Simulation summary

Experiment gives O3PbTi (P4mm) a volume of 12.62 Å³/atom (298 K, diffraction). Calculations on tetragonal perovskite O3PbTi with r2SCAN+rVV10 yield a volume of 12.4 Å³/atom.
Calculations on Ga5In3N8 (space group #6) (biaxially strained by +1.5% in the (001) plane, cell otherwise fixed) with DFT-PBEsol yield a calculated smallest direct gap of 0.637 eV.
With DFT-r2SCAN, we obtain for HgS6Zn5 (space group #156) a density of 4.850 g/cm³, a mean distance to the nearest neighbour of 2.347 Å, a lattice constant a of 3.852 Å, a lattice constant c of 19.18 Å and a mean distance from the Zn site to its 4 nearest neighbours of 2.347 Å.
With optB86b-vdW, we obtain for In3N2P (space group P3m1) a calculated band gap of 0.00 eV.
With DFT-PBE, we obtain for AsFe2IZr2 (space group #160) a lattice constant a of 4.221 Å, a lattice constant c of 20.85 Å, a density of 7.680 g/cm³, a mean distance to the nearest neighbour of 2.530 Å, a shortest distance from I to its first shell of neighbours of 2.598 Å and a longest distance from I to its first shell of neighbours of 2.625 Å.
With SevenNet-0 (machine-learned potential), we obtain for AlInO6Sc2 (space group #146) (biaxial ε∥ = -2%, (0001) plane) a volume of 11.1 Å³/atom.
With PET-OMat-S (machine-learned potential), we obtain for Ni4Cu3In7 (space group P3m1) (at 20 GPa) a volume of 15.4 Å³/atom.
With PBE+U, we obtain for F6Fe3NaO2 (space group #14) a volume of 11.9 Å³/atom.
With PET-MAD-S 1.6 (machine-learned potential), we obtain for Cl2La2P2Sr (space group #9) (biaxial ε∥ = +1%, (001) plane) a volume of 27.0 Å³/atom.
Measurements on I6Rb2Sn (Fm-3m) find a volume of 43.36 Å³/atom (diffraction). With SevenNet-l3i5 (machine-learned potential), we obtain for I6Rb2Sn (space group #225) a volume of 46.6 Å³/atom.
With DFT-PBEsol, we obtain for Ba2HfTe4 (space group #139) (remark: doubtful) a density of states within about 0.2 eV of the Fermi level of 0.089 states/eV per atom.
Calculations on C2Ge3 (space group #8) with GFN1-xTB (tight binding) (remark: doubtful: it relaxed to a cell whose proportions differ from the given one's by over 8%) yield a density of states within about 0.2 eV of the Fermi level of 0.144 states/eV per atom.
With SevenNet-0 (machine-learned potential), we obtain for CuPTe2 (space group #115) an elastic constant C44 of 2.82 GPa, a Poisson's ratio (Hill average) of 0.428, a longitudinal speed of sound in a polycrystal of 2.917 km/s, a transverse speed of sound in a polycrystal of 1.033 km/s and an elastic Debye temperature of 117.6 K.
In the lab, Cu (Fm-3m) shows a density of 8.9 g/cm³ (fcc, 298 K). Calculations on face-centered cubic Cu with DFT-PBE (remark: doubtful) yield a density of 8.798 g/cm³.
In the lab, unstrained TiO2 (anatase, I41/amd) shows a hole mass of 0.8 m_e. Calculations on anatase TiO2 (space group I41/amd) (-3% biaxial strain in the (110) plane, other dimensions held) with r2SCAN+rVV10 (remark: doubtful) yield a hole mass (harmonic mean over directions) of 1.377 m_e.
Calculations on MoSSe (space group #156) with rVV10 yield a calculated smallest direct gap of 1.187 eV.
Calculations on CGeSi4 (space group #44) (ε_[100] = +3%, uniaxial) with WC yield a density of states within about 0.2 eV of the Fermi level of 0.103 states/eV per atom.
Calculations on CaF2-type CoSi2 with DFT-PBE yield a density of states within about 0.2 eV of the Fermi level of 0.339 states/eV per atom and a mean Fermi velocity of 7.505 10⁵ m/s.
Calculations on Al12Mo2NbTa (space group #47) (ε_[100] = -3.6%, uniaxial) with DFT-r2SCAN yield a density of states within about 0.4 eV of the Fermi level of 0.305 states/eV per atom, an energy relative to the unstrained cell of 10.04 meV/atom and a uniaxial stress, positive in tension of -5.862 GPa.
Calculations on Pb2Zn5S6Se (space group R3m) with DFT (LDA) (remark: doubtful: the gap is so narrow that the bands may be inverted) yield a hole mass (harmonic mean over directions) of 0.518 m_e.
With DFT-PBE, we obtain for Ba2O6SnZr (space group #123) a mean electron mass of 0.39 m_e.
Calculations on Co3RuSi4 (space group #146) (biaxial ε∥ = -1%, (0001) plane) with DFT-PBE yield a volume of 11.4 Å³/atom.
With PBE+D3(BJ), we obtain for CdHgI4 (space group #115) (biaxial ε∥ = -1.5%, (001) plane) a strain normal to the (001) plane of 2.050 %.
Calculations on AgBrClNa (space group #160) with PET-OMat-S (machine-learned potential) (remark: without LO-TO splitting) yield a top optical phonon of 159 cm-1.